Simulation summary

[DFT (PBE)] thortveitite-type Mg2As2O7, (110)-oriented surface, 5.2 Å slab: electron affinity = 4.36 eV
[DFT (PBEsol)] Ti3AlCrN5 in Cm: volume = 8.9 Å³ per atom
[DFT (r2SCAN)] Ti5CN4 in Immm, (010)-oriented surface, 6.4 Å slab: work function = 3.03 eV
[MACE-MPA-0 (machine-learned potential)] HfVN2 in P-6m2, neutral interstitial hydrogen (H_i), vs. pure elements, 32 atoms/cell: formation energy = -0.04 eV
[PBE+D3(BJ)] GaAsP2 in Cm: calculated band gap = 0.36 eV
[DFT-LDA] TiVSi4 in Amm2, (010) surface, 6.9 Å film: mean distance to the nearest neighbour = 2.419 Å, distance between the film's outermost nuclei = 5.514 Å, shortest distance between two atoms = 2.357 Å
[DFT (PBE)] ScTaGe4 in F222, (110)-oriented surface, 8.9 Å slab: density of states within about 0.2 eV of the Fermi level = 0.547 states/eV per atom
[MACE-MPA-0+D3(BJ) (machine-learned potential)] 12R-PbI2, sheet, 2-layer: cleavage energy = 0.19 J/m²
[rev-vdW-DF2] alpha-SnSe in Pnma: volume = 27.5 Å³ per atom [measured: SnSe (Fm-3m): volume 27.27 Å³/atom (diffraction)]
[DFT (r2SCAN)] MoRu in P-6m2, (11-20)-oriented surface, 6.9 Å slab: surface energy = 2.83 J/m²
[DFT (PBE)] ordered Al0.75Ga0.25P in P-43m: highest zone-centre vibration of the computed cell = 425.2 cm⁻¹, energy of mixing from AlP and GaP in the F-43m structure = 2.175 meV/atom
[DFT (PBE)] Nb2BP in P63/mmc, (11-20) surface, 5.0 Å film: surface energy = 2.78 J/m²